* tetragonal CoNiSi4 [P4/mmm], (001) plane strained biaxially by -3.6%, remaining dimensions unchanged: MS2 theoretical bandgap energy 0.00 eV
* Ca4PtO6 [R-3c], on the lattice of Sr4PtO6: PBEsol theoretical bandgap energy 2.15 eV
* orthorhombic Ag5PS4Cl2 [Amm2]: GLLB-SC theoretical bandgap energy 2.57 eV; vs measured: band gap 2.71 eV (powder, UV-vis-NIR diffuse reflectance)
* VHfTaC3 [P-3m1], -1.6% uniaxial strain along [0001]: rev-vdW-DF2 theoretical bandgap energy 0.00 eV
* Sr2NbZrO6 [P4/mmm]: PBE theoretical bandgap energy 0.00 eV
* monoclinic InGaPSb [Cm], uniaxial [001] strain of -0.8%: LDA theoretical bandgap energy 0.00 eV
* tetragonal Cs3CuF5 [P4/mbm]: PBEsol theoretical bandgap energy 1.29 eV
* NaCl-type ZrAs, (001) plane strained biaxially by +1.5%, remaining dimensions unchanged: PW91 theoretical bandgap energy 0.00 eV; vs measured: unstrained ZrAs (P63/mmc): band gap 0 eV (metallic, no gap)
* Ga2PSb [P4/mmm]: PBEsol theoretical bandgap energy 0.00 eV
* SnSb2Te4, free-standing 2D crystal: r2SCAN theoretical bandgap energy 0.79 eV
* hexagonal Ga2AlN3 [P6_3mc]: mBJ theoretical bandgap energy 3.64 eV; vs measured: Ga2AlN3 (alloy, P63mc): band gap 4.09 eV (film, photoluminescence peak)
* hexagonal GeSb4Te7, (0001)-plane biaxial strain: -1.2%: r²SCAN+rVV10 theoretical bandgap energy 0.33 eV; vs measured: GeSb4Te7 (amorphous): optical gap 0.5 eV (film, optical transmission)